Ag₅In₃Sb₄ (Pmm2, no. 25) (-1.6% biaxial strain in the (001) plane) was studied in MACE-MPA-0 (machine-learned potential), where its volume equals 24.2 A^3/atom.
Within DFT-PBEsol, Ti₂VC₃ (Immm, no. 71) (+0.5% biaxial strain in the (100) plane) is found to have a volume of 9.5 A^3/atom.
Within DFT-PBEsol, Nb₃Co₃Ge₂Si (P6̄2m, no. 189) is found to have a volume of 13.6 A^3/atom.
In the lab, HgIn2Te4 (I-4) shows a volume of 33.81 Å³/atom (diffraction). Within MACE-MPA-0+D3(BJ) (machine-learned potential), defect chalcopyrite HgIn₂Te₄ (I4̄, no. 82) is found to have a volume of 34.8 A^3/atom.
Within DFT-PBEsol, Fe₃Ni (Fm3̄m, no. 225) (at 6 GPa) is found to have a volume of 10.8 A^3/atom.
In experiments on MoB (I41/amd), the volume is 10.23 Å³/atom (diffraction). CrB-type molybdenum monoboride was studied in DFT-PBE, where its volume equals 10.4 A^3/atom.
CaGa₂P₂ (P6₃/mmc, no. 194) was studied in DFT (LDA), where its volume equals 20.1 A^3/atom.
Measurements on Mn3PtN (Pm-3m) find a volume of 12.53 Å³/atom (diffraction). Within PET-OMat-S (machine-learned potential), Mn₃PtN (P4̄m2, no. 115) (remark: doubtful) is found to have a volume of 12.6 A^3/atom.
Within MACE-MPA-0 (machine-learned potential), Li3SbNi2O6 (C2/m) (C2/m order with 56% unlike pairs) is found to have a volume of 9.8 A^3/atom.
Within DFT (r2SCAN), Ta₂Nb₃C₅ (R3̄m, no. 166) is found to have a volume of 11.2 A^3/atom.
Hg₂SSe (R3̄m, no. 166) was studied in MACE-MPA-0 (machine-learned potential), where its volume equals 23.3 A^3/atom.
CsFe12Zn (Fm-3c) was studied in DFT-PBE, where its volume equals 14.6 A^3/atom.
AlB2P3 (Amm2) was studied in rVV10, where its volume equals 19.1 A^3/atom.
Within DFT (LDA), HfSnO4 (Cmmm) (-1.5% uniaxial strain along [010]) is found to have a volume of 12.0 A^3/atom.
Experimentally, YAlO3 (P63/mmc) has a volume of 12.34 Å³/atom (diffraction). Within DFT-PBE, yttrium orthoaluminate (YAlO₃) (R3̄c, no. 167) (started as R-3c) is found to have a volume of 10.4 A^3/atom.
B6P (R-3m) was studied in DFT (LDA), where its volume equals 8.5 A^3/atom.
Within DFT (r2SCAN), NiAs-type barium monoxide (P6₃/mmc, no. 194) is found to have a volume of 20.5 A^3/atom.
Ga₃Al₂InN₃P₃ (P31m, no. 157) was studied in PET-MAD-S 1.6 (machine-learned potential), where its volume equals 15.8 A^3/atom.
Ti₄PdNi₃Si₄ (Pm, no. 6) was studied in DFT (r2SCAN), where its volume equals 13.4 A^3/atom.
Within PW91, Sn₃SiO₈ (Cmmm, no. 65) (+2% uniaxial strain along [001]) is found to have a volume of 11.7 A^3/atom.
sodium bismuth sulfide (NaBiS₂) (I4₁/amd, no. 141) was studied in PBE+D3(BJ), where its volume equals 23.1 A^3/atom.
GaAlO3 (R-3) was studied in SevenNet-0 (machine-learned potential), where its volume equals 9.4 A^3/atom.
Within MACE-MPA-0+D3(BJ) (machine-learned potential), Cd₄HgTe₅ (Cm, no. 8) is found to have a volume of 35.1 A^3/atom.
Measurements on NaNbO3 (Pbcm) find a volume of 11.88 Å³/atom (diffraction). sodium niobium oxide (NaNbO₃) (Amm2, no. 38) was studied in SevenNet-l3i5 (machine-learned potential), where its volume equals 13.1 A^3/atom.
Within DFT-PBEsol, SiGe (P3m1, no. 156) is found to have a volume of 21.4 A^3/atom.
In₂Ga₃NAs₄ (R3m, no. 160) was studied in PET-MAD-S 1.6 (machine-learned potential), where its volume equals 22.3 A^3/atom.
Within DFT-PBEsol, GeSi₃O₈ (C2, no. 5) (-2.4% biaxial strain in the (100) plane) is found to have a volume of 14.1 A^3/atom.
Within DFT (LDA), CaCdAsBr (P6̄m2, no. 187) is found to have a volume of 28.5 A^3/atom.
Within DFT-PBE, Tl₃VSe₄ (I4̄3m, no. 217) is found to have a volume of 30.9 A^3/atom.
Mg₄As₂O₉ (P3̄c1, no. 165) was studied in DFT-PBE, where its volume equals 10.2 A^3/atom.
Within DFT-PBEsol, AuGa₃ (Amm2, no. 38) (+4.5% biaxial strain in the (001) plane) is found to have a volume of 18.4 A^3/atom.
Hf₂TiC₃ (I4/mmm, no. 139) was studied in optB88-vdW, where its volume equals 11.8 A^3/atom.